DFT results

| Compound | Space group | System | observed | Method | Result |
|---|---|---|---|---|---|
| AuBO2 | No. 69 | - | - | MACE-MPA-0 (machine-learned potential) | lowest zone-centre optic mode frequency (negative when imaginary) 72.64 cm⁻¹ |
| r-BN | - | -2% [11-20] uniaxial strain | BN (hexagonal (layered), P63/mmc): smallest direct gap 6.42 eV (film, 300 K, photocurrent excitation spectroscopy) | DD-RSH-CAM | calculated minimum direct band gap 7.342 eV |
| Ca2La4Sn2CN | No. 139 | - | - | DFT (PBEsol) | incompressibility 68 GPa |
| Ga2Al3Se8 | C2/m | - | - | MACE-MPA-0 (machine-learned potential) | E_form -0.64 eV/atom |